HSE06 predicts that monoclinic PbCdSn2Te4 (lead cadmium tin telluride) [No. 10] (-2.4% uniaxial strain parallel to [001]) has an average volume per atom of 31.4 A^3/atom. LMBJ predicts that orthorhombic ordered Ba0.5Sr0.5HfO3 [No. 44] (remark: doubtful) has a mh* (harmonic average over directions) of 2.646 m_e. HSE06 predicts that monoclinic Pb2CaMoO6 (lead calcium molybdenum oxide) [No. 12] has a computed electronic band gap of 2.28 eV. AFQMC gives RbK2TeH [P4/mmm] a cohesive energy per atom of 2.280 eV/atom. r²SCAN gives LaTaN2O [Pmc21] a computed electronic band gap of 1.47 eV. Experiment gives LaTaN2O (alloy, C2/m) a band gap of 1.9 eV (optical measurement). LDA predicts that GaAsSe4 [P-42c] (remark: doubtful: it relaxed to a cell whose proportions differ from the given one's by over 8%) has a mh* (harmonic average over directions) of 0.527 m_e. HSE06 predicts that PdCuZn [I4mm] (remark: doubtful: it relaxed to a cell whose proportions differ from the given one's by over 8%) has a lowest optical phonon frequency at Γ (imaginary shown as negative) of 166.4 cm-1. PBEsol gives tetragonal As3GeHf2 [No. 115] (remark: doubtful) a DOS within ~0.4 eV of EF of 0.344 states/eV per atom. r²SCAN predicts that YInW2O8 [P-3m1] (remark: doubtful) has an electron effective mass of 1.27 m_e. HSE06 predicts that trigonal Cd2S3Se3Zn4 [No. 156] ((10-10) biaxial strain, ε = -0.5%) has a lowest optical phonon frequency at Γ (imaginary shown as negative) of 28.63 cm-1. r²SCAN predicts that AgLiHgSiTe4 [I-4] has a formation enthalpy of -0.34 eV/atom. r²SCAN gives tetragonal Ga2S3 (gallium sulfide) [No. 109] a formation enthalpy of -0.82 eV/atom. As measured, Ga2S3 (Cc) has a formation enthalpy of -516 kJ/mol (298 K, thermochemical tables). r²SCAN predicts that chalcopyrite Ga0.5Al0.5N ((001) biaxial strain, ε = -1.5%) has an out-of-plane strain normal to (001) of 1.549 %. HSE06 gives rhombohedral ordered In0.2Al0.8P [No. 160] an average volume per atom of 21.5 A^3/atom. r²SCAN gives tetragonal ordered In0.2Al0.8N [No. 82] (remark: without LO-TO splitting) a top zone-centre optical mode of 719 cm-1. HSE06 gives orthorhombic RuPtO4 (ruthenium platinum oxide) [No. 65] (under 2 GPa) (remark: without LO-TO splitting) a top zone-centre optical mode of 786 cm-1. HSE06 predicts that trigonal ZrNbVN3 (zirconium niobium vanadium nitride) [No. 164] has a DOS within ~0.4 eV of EF of 0.280 states/eV per atom. vdW-DF2 gives tetragonal Al4GaN2P3 [No. 119] (remark: doubtful: it includes the strain energy of another functional's geometry) a formation enthalpy of -0.83 eV/atom. TPSS predicts that CaMn2P2 [P-3m1] (-0.75% uniaxial strain along [0001]) has a total magnetic moment per atom of 0.84 μ_B/atom. r²SCAN+D3(BJ)-ATM gives ScAlPAs [R3m] an εs of 11.3. PET-OMAD-S (machine-learned potential) gives monoclinic BeCuGaSe3 (beryllium copper gallium selenide) [No. 8] (remark: without LO-TO splitting) a top zone-centre optical mode of 513 cm-1. r²SCAN gives Cs2MgTiTe4 [I-42m] a mh* (harmonic average over directions) of 1.235 m_e. vdW-DF-cx gives trigonal SrCd2F6 (strontium cadmium fluoride) [No. 162] (remark: without LO-TO splitting) a top zone-centre optical mode of 424 cm-1. MS1 gives hexagonal SrZrSe2 (strontium zirconium selenide) [No. 194] an average volume per atom of 24.8 A^3/atom.